We ran DFT-PBE on titanium mononitride (+1.5% isotropic strain within the (001) plane) and found that its cell volume per atom is 9.8 A^3/atom. In experiments on unstrained TiN (Fm-3m), the volume is 9.49 Å³/atom (diffraction).

We ran PBE+D3(BJ) on gallium(III) phosphide and found that its cell volume per atom is 20.2 A^3/atom. Measurements on it find a volume of 20.24 Å³/atom (diffraction).

When In2BAlN4 (space group I-4) (+1% biaxial strain in the (001) plane) is calculated with DFT-r2SCAN, the cell volume per atom is 11.2 A^3/atom.

We ran DFT-PBE on InGa$_5$P$_5$As (space group P3m1) (-1% axial strain in the [0001] direction) and found that its cell volume per atom is 22.1 A^3/atom.

When HfSnSi$_2$O$_8$ (space group Immm) is calculated with SevenNet-0 (machine-learned potential), the cell volume per atom is 10.2 A^3/atom.

When Hf$_3$S$_4$Se$_2$ (space group P$\bar{3}$m1) (+2% isotropic strain within the (0001) plane) is calculated with rev-vdW-DF2, the cell volume per atom is 23.6 A^3/atom.

When VMoGeSi$_3$ (space group Amm2) is calculated with PET-OMat-S (machine-learned potential), the cell volume per atom is 13.7 A^3/atom.

When Cd$_3$SeTe$_2$ (space group P3m1) (at p = 1.5 GPa) is calculated with PBE+D3, the cell volume per atom is 32.0 A^3/atom.